First-principles data

r2SCAN predicts that HfSn3O8 in Immm has a formation energy of -2.33 eV per atom.
r2SCAN predicts that hexagonal WSiC2 in P6_3mc (in the unit cell of TiSiC2) has an average DOS within approximately ±0.2 eV of the Fermi level of 0.276 states/eV per atom.
optB88-vdW predicts that monoclinic W2Mo2SeTe7 in Pm has an average DOS within approximately ±0.4 eV of the Fermi level of 0.342 states/eV per atom.
rVV10 gives trigonal stannous chloride (SnCl2) in P-3m1 a VRH shear modulus G of 8.24 GPa, a Young's modulus (Voigt–Reuss–Hill average) of 21.71 GPa and a VRH Poisson's ratio of 0.318.
LDA predicts that monoclinic GeSi3O8 in C2 ((100) plane strained biaxially by -2%) has a unit cell dimension a of 6.966 Å, a unit-cell parameter b of 6.799 Å, a cell length c of 6.686 Å, a ρ of 2.988 g/cm³, a mean nearest-neighbour distance of 1.623 Å and a minimum first-shell distance around Si of 1.609 Å.
MACE-MPA-0 (machine-learned potential) predicts that Li2SrTa2O7 in I4/mmm has a formation energy of -2.96 eV per atom.
PBE gives Pd in Fm-3m an average DOS within approximately ±0.2 eV of the Fermi level of 2.099 states/eV per atom and a mean magnitude of the group velocity on the Fermi surface of 2.945 10⁵ m/s.
LDA predicts that monoclinic Pt3NiGeSi3 in Pm has an average DOS within approximately ±0.2 eV of the Fermi level of 0.280 states/eV per atom.
PBE predicts that hexagonal gallium arsenide (GaAs) in P6_3/mmc has a B_0 of 71 GPa. Measurements on GaAs (zincblende, F-43m) find a bulk modulus of 75.4 GPa.
PBE predicts that orthorhombic SnGe3Si2N8 in Imm2 ((001) plane strained biaxially by +1%) has an average electron effective mass of 0.24 m0.
EAM (force field) predicts that Ti2TaMoCo8 in P3m1 (remark: without LO-TO splitting) has a highest optical phonon frequency at Γ of 403 cm⁻¹.
PBEsol gives orthorhombic Mn2Fe3 in Fmmm a volume of 10.7 Å³ per atom.
r2SCAN gives monoclinic HfWMo2N4 in C2/m ((001) plane strained biaxially by +1%) a volume of 10.6 Å³ per atom.
PBE gives rhombohedral TaNb4P5 in R-3m (at 12 gigapascals) a volume of 15.3 Å³ per atom.
PBEsol gives a nanosheet of Hf2Zr2S3Se5 a formation energy of -1.42 eV per atom.
vdW-DF-cx predicts that simple cubic antimony has a volume of 30.0 Å³ per atom. In experiments on it, the volume is 31.55 Å³/atom (diffraction).